Computed values

| Compound | Space group | Case | measured | Method | Result |
|---|---|---|---|---|---|
| CuZr | Cm | +2.4% biaxial strain in the (100) plane | unstrained CuZr (amorphous): density = 7.3 g/cm³ (melt-spun metallic glass ribbon) | DFT-PBEsol | lattice constant a 6.302 Å; lattice constant b 8.360 Å; lattice constant c 5.485 Å; density 7.516 g/cm³; mean distance to the nearest neighbour 2.646 Å; shortest distance from Cu to its first shell of neighbours 2.568 Å |
| AuO$_2$F$_6$ | P$\bar{1}$ | +4.5% biaxial strain in the (001) plane | AuO2F6 (P-1): a = 4.933, b = 4.973, c = 5.006 Å (diffraction, on the paper's own axes) | r2SCAN+D3(BJ) | lattice constant a 4.930 Å; lattice constant b 5.184 Å; lattice constant c 4.849 Å; density 4.976 g/cm³; mean distance to the nearest neighbour 1.751 Å; shortest distance from F to its first shell of neighbours 1.917 Å |
| Ga5P2As2Sb | R3m | +1.5% biaxial strain in the (0001) plane | - | DFT-PBE | lattice constant a 4.123 Å; lattice constant c 49.55 Å; density 4.659 g/cm³; mean distance to the nearest neighbour 2.457 Å; shortest distance from As to its first shell of neighbours 2.488 Å; longest distance from As to its first shell of neighbours 2.514 Å |
| ordered Si$_{0.5}$Sn$_{0.5}$ | P3m1 | -0.5% biaxial strain in the (0001) plane | - | DFT-PBE | lattice constant a 4.264 Å; lattice constant c 14.03 Å; density 4.412 g/cm³; mean distance to the nearest neighbour 2.551 Å; shortest distance from Sn to its first shell of neighbours 2.616 Å; longest distance from Sn to its first shell of neighbours 2.878 Å |
| NbVO$_5$ | Cc | +3% uniaxial strain along [001] | - | DFT-PBE | lattice constant a 12.35 Å; lattice constant b 4.814 Å; lattice constant c 5.756 Å; density 4.475 g/cm³; mean distance to the nearest neighbour 1.779 Å; shortest distance from Nb to its first shell of neighbours 1.818 Å |
| LiPbSi | P6$_3$/mmc | - | - | DFT-r2SCAN | lattice constant a 4.961 Å; lattice constant c 5.959 Å; density 6.334 g/cm³; mean distance to the nearest neighbour 2.903 Å |
| HfZrO4 | P21/m | - | - | DFT-PBEsol | lattice constant a 5.153 Å; lattice constant b 3.570 Å; lattice constant c 7.137 Å; density 8.439 g/cm³; mean distance to the nearest neighbour 2.064 Å; β of the conventional cell 90.00 ° |
| HfVO$_4$ | Pc | -2% biaxial strain in the (001) plane | - | DFT-PBEsol | lattice constant a 4.792 Å; lattice constant b 4.755 Å; lattice constant c 5.380 Å; density 7.996 g/cm³; mean distance to the nearest neighbour 1.880 Å; shortest distance from V to its first shell of neighbours 1.802 Å |
| wurtzite GeC | P6$_3$mc | - | - | DFT-PBEsol | lattice constant a 3.217 Å; lattice constant c 5.295 Å; density 5.922 g/cm³; mean distance to the nearest neighbour 1.972 Å; shortest distance from C to its first shell of neighbours 1.972 Å; longest distance from C to its first shell of neighbours 1.984 Å |
| Cu2CdAuCe4 | Pmmm | - | - | DFT-PBE | lattice constant a 4.270 Å; lattice constant b 6.466 Å; lattice constant c 6.549 Å; density 9.156 g/cm³; mean distance to the nearest neighbour 2.963 Å |
| orthorhombic LaScO$_3$ | - | +2.4% biaxial strain in the (001) plane | LaScO3 (Pnma): a = 5.794, b = 8.095, c = 5.678 Å (295 K, on the paper's own axes); unstrained LaScO3 (perovskite, Pnma): density = 5.786 g/cm³ (from unit-cell volume) | DFT-PBE | lattice constant a 5.978 Å; lattice constant b 8.341 Å; lattice constant c 5.591 Å; density 5.524 g/cm³; mean distance to the nearest neighbour 2.182 Å; shortest distance from La to its first shell of neighbours 2.388 Å |
| MgZn$_2$O$_3$ | P$\bar{3}$m1 | at 12 GPa | - | DFT-PBE | lattice constant a 2.984 Å; lattice constant c 7.288 Å; density 5.998 g/cm³; mean distance to the nearest neighbour 2.098 Å; shortest distance from Mg to its first shell of neighbours 2.077 Å; longest distance from Mg to its first shell of neighbours 2.077 Å |
| Ag$_5$NiSn$_2$ | Pmmn | +1.6% biaxial strain in the (100) plane | - | DFT-PBEsol | lattice constant a 4.571 Å; lattice constant b 5.838 Å; lattice constant c 10.44 Å; density 9.964 g/cm³; mean distance to the nearest neighbour 2.802 Å; shortest distance from Ag to its first shell of neighbours 2.783 Å |
| W$_5$Mo$_2$ | Fmmm | - | - | DFT-PBE | lattice constant a 3.177 Å; lattice constant b 4.491 Å; lattice constant c 31.49 Å; density 16.43 g/cm³; mean distance to the nearest neighbour 2.747 Å; shortest distance from W to its first shell of neighbours 2.748 Å |
| hexagonal MoP | - | - | a = 3.23 Å (hP2), density = 7.34 g/cm³ (hexagonal, 298 K) | DFT-PBEsol | lattice constant a 3.208 Å; lattice constant c 3.174 Å; density 7.451 g/cm³; mean distance to the nearest neighbour 2.439 Å; shortest distance from Mo to its first shell of neighbours 2.439 Å; longest distance from Mo to its first shell of neighbours 2.439 Å |
| cubic BaFeO$_3$ | Pm$\bar{3}$m | - | a = 3.97 Å (cubic perovskite, powder); BaFeO3 (perovskite type): density = 6.303 g/cm³ (X-ray cell volume) | DFT-PBEsol | lattice constant a 3.891 Å; density 6.800 g/cm³; mean distance to the nearest neighbour 2.106 Å; shortest distance from Fe to its first shell of neighbours 1.945 Å; longest distance from Fe to its first shell of neighbours 1.945 Å |